Within r²SCAN shifted to the HSE06 gap, monoclinic CoY$_{4}$Se$_{3}$ [No. 13] is found to have a calculated absorption edge offset above E$_{g}$ of 0.21 eV, an energy at which direct absorption first reaches 10 per micrometre of 1.00 eV, a linear absorption coefficient (direct transitions, 589 nm) of 27 per μm and an ideal PCE at 0.5 μm absorber thickness (direct transitions only) of 10.4 %. cubic EuCsCl$_{3}$ was studied in r²SCAN+rVV10, where its bulk modulus equals 26 GPa. Within r²SCAN+U, triclinic MgCr$_{2}$O$_{10}$P$_{2}$ [No. 1] is found to have an electron band mass of 0.65 mₑ. hexagonal GdCO$_{3}$F [No. 189] was studied in DFT-HSE06, where its calculated lowest direct bandgap equals 6.88 eV. As measured, Mg2Pb (Fm-3m) has a volume of 26.38 Å³/atom (293 K, diffraction). Within DFT-r2SCAN, Mg2Pb [Pnma] is found to have a volume per atom of 24.7 Å3/atom. monoclinic Ga$_{2}$Ni$_{4}$La$_{3}$ [No. 12] was studied in DFT-r2SCAN, where its bare plasma frequency ω$_{pl}$ equals 2.85 eV, its rms band velocity at the Fermi level equals 2.73 ×10⁵ m/s, its ρ$_{0λ}$ product equals 18.5 ×10⁻¹⁶ Ω m², its plasma frequency along the direction where it is lowest equals 2.26 eV, its largest principal value of ω$_{p}$ equals 3.45 eV and its resistivity × MFP along the best axis equals 14.4 ×10⁻¹⁶ Ω m². Within r²SCAN+rVV10, triclinic C$_{15}$H$_{12}$F$_{2}$N$_{4}$O [No. 2] is found to have a zz component of the O electric-field-gradient tensor in its principal axis system of -12.6 ×10²¹ V/m², a η$_{Q}$(O) of 0.78, an O NQCC (absolute value) of 7.80 MHz and a position of the highest-frequency peak in the oxygen NQR spectrum of 2.14 MHz. Within DFT-r2SCAN, Sc4BiP3 [P63/mmc] is found to have a zz component of the Bi electric-field-gradient tensor in its principal axis system of -41.1 ×10²¹ V/m², a η$_{Q}$(Bi) of 0.00, a Bi NQCC (absolute value) of 419 MHz and a position of the highest-frequency peak in the bismuth NQR spectrum of 69.9 MHz.